Simulation summary

- Mn3CoN (space group R3m): DFT-LDA density of states N(E) averaged over approximately E_F ± 0.2 eV 1.480 states/eV per atom, maximum local spin moment 0.002 μ_B
- VMo2CrN4 (space group P-6m2), +5.4% shear strain between [11-20] and [0001]: DFT (PBEsol) density of states N(E) averaged over approximately E_F ± 0.2 eV 0.470 states/eV per atom, total energy per atom referenced to zero strain 21.63 meV/atom, shear stress component 14.16 GPa
- hexagonal close-packed osmium, +2% biaxial strain in the (11-20) plane: DFT (PBE) density of states N(E) averaged over approximately E_F ± 0.2 eV 0.647 states/eV per atom, mean carrier speed at the Fermi energy 7.447 10⁵ m/s, total energy per atom referenced to zero strain 29.59 meV/atom, mean in-plane stress σ_∥ (positive = tensile) 16.04 GPa
- Hg4PTe2Br (space group #25): DFT (PBEsol) density of states N(E) averaged over approximately E_F ± 0.2 eV 0.012 states/eV per atom
- CoZnO2 (space group #187): vdW-DF-cx density of states N(E) averaged over approximately E_F ± 0.2 eV 0.564 states/eV per atom, spin polarization near the Fermi level -92.51 %, maximum local spin moment 2.586 μ_B
- TaSTe (space group #160): PBE+D3(BJ) density of states N(E) averaged over approximately E_F ± 0.2 eV 0.970 states/eV per atom, mean carrier speed at the Fermi energy 2.185 10⁵ m/s
- Ti2W2VN5 (space group #107), on the lattice of Ti2Nb2VN5: RPBE density of states N(E) averaged over approximately E_F ± 0.2 eV 0.507 states/eV per atom
- monoclinic titanium(II) oxide: DFT (PBEsol) density of states N(E) averaged over approximately E_F ± 0.2 eV 0.395 states/eV per atom
- ZnCNi3 (space group #221), +3% biaxial strain in the (001) plane, other dimensions held: DFT-LDA density of states N(E) averaged over approximately E_F ± 0.2 eV 0.825 states/eV per atom, total energy per atom referenced to zero strain 30.00 meV/atom, mean in-plane stress σ_∥ (positive = tensile) 14.72 GPa
- Fe3Si (space group Fm-3m): r2SCAN meta-GGA density of states N(E) averaged over approximately E_F ± 0.2 eV 0.664 states/eV per atom, mean carrier speed at the Fermi energy 4.263 10⁵ m/s, spin polarization near the Fermi level -29.85 %, maximum local spin moment 2.606 μ_B [measured: ordered moment = 1.35 μB (DO3 ordered, for Fe, polarized neutron diffraction)]
- 1T-niobium(IV) telluride (space group #164): r2SCAN meta-GGA density of states N(E) averaged over approximately E_F ± 0.2 eV 0.605 states/eV per atom, mean carrier speed at the Fermi energy 4.866 10⁵ m/s
- SnReS4, atomically thin sheet: MS2 (remark: doubtful) density of states N(E) averaged over approximately E_F ± 0.2 eV 0.148 states/eV per atom
- TaNbTi2Si4 (space group #47), at 2.5 GPa: DFT (PBE) density of states N(E) averaged over approximately E_F ± 0.2 eV 0.540 states/eV per atom
- Ca2CoWS6 (space group #225), at 8 GPa: AM05 (remark: doubtful) density of states N(E) averaged over approximately E_F ± 0.2 eV 0.533 states/eV per atom, spin polarization near the Fermi level 22.71 %
- ZrTiSi2 (space group P21/m), -3% biaxial strain in the (100) plane: DFT (PBE) density of states N(E) averaged over approximately E_F ± 0.2 eV 0.305 states/eV per atom
- Ti2AuCuSi4 (space group #115): DFT (PBEsol) density of states N(E) averaged over approximately E_F ± 0.2 eV 0.472 states/eV per atom